Computed values

PaPd9In2 in P4/mmm | r²SCAN | atomic volume 16.5 Å3/atom
hexagonal MnFeAl in P6₃/mmc | r²SCAN | atomic volume 13.3 Å3/atom
rhombohedral Sc₄Zr₃O₁₂ in R3 | r²SCAN | atomic volume 11.7 Å3/atom
orthorhombic Sr₅Ta₂O₁₀ in Cmc2₁ | r²SCANh | atomic volume 15.4 Å3/atom
tetragonal BaLa₂PdO₅ in P4/mbm | r²SCAN | atomic volume 15.6 Å3/atom
orthorhombic BaMnS₂ in Pnma | r²SCAN | atomic volume 25.4 Å3/atom
rhombohedral PbAl₂O(BO₃)₂ in R32 | r²SCAN | atomic volume 14.2 Å3/atom
YAsTe in Pnma | r²SCAN+rVV10 | atomic volume 25.2 Å3/atom
tetragonal CaBi₂Ta₂O₉ in I4/mmm | HSE | atomic volume 13.3 Å3/atom [measured: CaBi2Ta2O9 (Cmc21): volume = 13.21 Å³/atom (diffraction)]
rhombohedral SrMg₂(AsO₄)₂ in R-3 | r²SCAN | atomic volume 12.1 Å3/atom
rhombohedral ScGaO₃ in R-3 | r²SCAN | atomic volume 10.6 Å3/atom
orthorhombic Y₃As₂Se in Immm | r²SCAN | atomic volume 24.4 Å3/atom
monoclinic UCo₂Ga in P2₁/m | r²SCAN | atomic volume 15.4 Å3/atom
Y4GeTe3 in Cmmm | r²SCAN+rVV10 | atomic volume 28.3 Å3/atom
tetragonal HgO | r²SCAN | atomic volume 14.3 Å3/atom [measured: HgO (Imm2): volume = 16.13 Å³/atom (diffraction)]
MgHgSeS in P3m1 | r²SCAN+rVV10 | atomic volume 25.7 Å3/atom
orthorhombic La₂GeSi₂ in Cmcm | r²SCAN | atomic volume 23.8 Å3/atom
orthorhombic SnS in Cmcm | r²SCAN+rVV10 | atomic volume 28.6 Å3/atom [measured: SnS (Pnma): volume = 24.19 Å³/atom (diffraction)]
tetragonal Ni₆GaSi in P4/mmm | r²SCAN | atomic volume 10.7 Å3/atom
Cu2CdGeSe2S2 in C2 | r²SCAN | atomic volume 21.4 Å3/atom
CrVO4-type InPO₄ | r²SCAN+rVV10 | atomic volume 12.0 Å3/atom [measured: volume = 11.75 Å³/atom (diffraction)]
hexagonal Hf₂ZnC in P6₃/mmc | r²SCAN | atomic volume 16.3 Å3/atom
monoclinic Pu₂Mo₂C₃ in C2/m | r²SCAN | atomic volume 14.8 Å3/atom
rhombohedral Hg₄Se₃S in R3m | r²SCAN | atomic volume 28.6 Å3/atom
wurtz-stannite AgCd₂GaS₄ | HSE | atomic volume 23.7 Å3/atom [measured: volume = 23.30 Å³/atom (293 K, diffraction)]
monoclinic CuBSeS in Cc | rev-vdW-DF2 | atomic volume 15.6 Å3/atom
Li2HfWO6 in R3 | r²SCAN | atomic volume 10.6 Å3/atom
Ba2Al in C2/m | r²SCAN | atomic volume 48.3 Å3/atom
rhombohedral Ti₂Ta₂C₃ in R-3m | r²SCAN | atomic volume 11.7 Å3/atom
La2TiO5 in Pnma | r²SCAN+U+rVV10 | atomic volume 15.4 Å3/atom [measured: volume = 15.46 Å³/atom (293 K, diffraction)]
kotoite-type Mg₃(BO₃)₂ | r²SCAN | atomic volume 9.3 Å3/atom [measured: volume = 9.29 Å³/atom (diffraction)]
tetragonal La₂SbN in P4/nmm | r²SCAN+rVV10 | atomic volume 26.8 Å3/atom